compound; symmetry; functional; single-crystal elastic constant C44 [GPa]; νH; polycrystalline longitudinal elastic wave velocity vl [km/s]; aggregate shear-wave velocity VS [km/s]; ΘD (elastic) [K]; measured
geikielite (MgTiO3); R-3; rigid-ion Morse (force field); 56.78; 0.293; 8.458; 4.574; 692.5; longitudinal speed of sound 8.38 km/s (ilmenite structure, polycrystal), transverse speed of sound 4.49 km/s (ilmenite structure, polycrystal), Debye temperature 687 K (from elastic constants, from the density and sound velocities measured by Liebermann)
Cd2HgTe3; I-4m2; PET-OMat-S (machine-learned potential); 18.59; 0.329; 2.870; 1.448; 145.6; -